DFT results

Compound & Space group & Case & Theory & Remark & Computed smallest direct gap [eV] & experiment \\
\hline
BaSnHfZrO6 & R3m & - & PBE & - & 3.354 & - \\
Ba$_2$CaTi$_3$O$_9$ & Cmm2, #35 & - & PBEsol & - & 2.163 & - \\
Li$_6$NBr$_3$ & I4/m, #87 & - & PBEsol+D3(BJ) & - & 2.509 & - \\
HfSnS$_2$Se$_2$ & P3m1, #156 & - & PBE0@PBE & - & 2.804 & - \\
macedonite (lead titanate) & - & - & LDA & - & 1.746 & - \\
Na3AgO3 & P42/mnm & - & PBE0 & - & 3.904 & - \\
GaAlAsP & Pmm2 & at 4.5 GPa & GW (G0W0@PBE) & - & 2.057 & - \\
ScGe$_2$SbTe$_5$ & P3m1, #156 & - & HSE06 & - & 0.692 & - \\
MgSn$_2$O$_3$ & P4/nmm, #129 & - & LDA & - & 1.541 & - \\
Mg5CdO6 & C2/m & +1.5% biaxial strain in the (001) plane & HSE06@PBE & - & 4.386 & - \\
GeSi$_7$ & Cmm2, #35 & at a pressure of 3 GPa & PBEsol & doubtful: the gap is so narrow that the bands may be crossed or inverted & 0.226 & - \\
Si$_5$GeN$_8$ & Pm, #6 & +2% isotropic strain within the (001) plane & PBE0@PBE & - & 6.125 & - \\
LiCaP & P-62m, #189 & - & HSE06@PBE & - & 2.350 & - \\
rhombohedral tungsten disulfide & - & -3.6% isotropic strain within the (0001) plane & GW (G0W0@PBEsol) & - & 2.620 & unstrained WS2 (3R, R3m): smallest direct gap 2.06 eV (77 K, A exciton transition energy, exciton binding not added) \\
Al$_3$As$_2$Sb & Imm2, #44 & -1% isotropic strain within the (001) plane & HSE06@PBE & - & 1.634 & - \\
hafnium silicate (HfSiO$_4$) & Pmmm, #47 & at a pressure of 5 GPa & HSE06@PBE & - & 3.916 & - \\
wurtzite-derived magnesium germanium nitride & - & ε = +3% along [010], all other strain components zero & HSE06@PBE & - & 3.797 & MgGeN2 (Pna21): band gap 4.28 eV (film, optical transmittance) \\
GaB$_4$N$_3$P$_2$ & R3m, #160 & (0001) in-plane biaxial strain of +3%, no out-of-plane cell relaxation & GFN1-xTB (tight binding) & - & 0.454 & - \\
MgCdZnO$_3$ & Imm2, #44 & -1.5% uniaxial strain parallel to [100] & AM05 & - & 0.715 & - \\
SnWO$_5$ & Pmc2$_1$, #26 & +2% uniaxial strain parallel to [001] & HSE06@PBE & - & 3.651 & - \\
Na$_4$TeO$_5$ & P-1, #2 & +3.6% isotropic strain within the (001) plane & HSE06@PBE & - & 3.780 & - \\
SnGeSiN4 & Pm & - & PBE0@PBE & - & 3.463 & - \\
Hf$_4$S$_7$Te & R3m, #160 & - & PBE & doubtful: the gap is so narrow that the bands may be crossed or inverted & 0.129 & - \\
CdZnSeTe & Pmm2 & -2% biaxial strain in the (001) plane & rSCAN & - & 1.135 & - \\
Mo$_2$SeTe$_3$ & P3m1, #156 & - & PBE & - & 0.512 & - \\
tetragonal hafnium oxide & - & -1.6% isotropic strain within the (001) plane & GW (G0W0@PBE) & - & 6.437 & unstrained HfO2 (phase not stated): smallest direct gap 5.9 eV \\
silicon nitride (Si$_3$N$_4$) & Fd-3m, #227 & with the lattice vectors of Ge$_3$N$_4$ & GLLB-SC & - & 4.769 & unstrained Si3N4 (γ, spinel, Fd-3m): band gap 5.05 eV \\
La$_2$YAlO$_6$ & R-3, #148 & with the lattice vectors of La$_2$ScAlO$_6$ & r2SCAN+rVV10 & - & 5.052 & - \\
gallium nitride (GaN) & - & - & GW (G0W0@PBE) & - & 2.845 & band gap 3.42 eV (direct) \\
Al$_3$PAs$_2$ & Imm2, #44 & at a pressure of 3 GPa & B3LYP & - & 3.039 & - \\
CaMgRb$_2$F$_6$ & Fm-3m, #225 & -1% uniaxial strain parallel to [001] & HSE06@PBE & - & 8.950 & - \\
Mg5HgSTe2Se3 & Cm & - & HSE06@PBE & - & 2.217 & - \\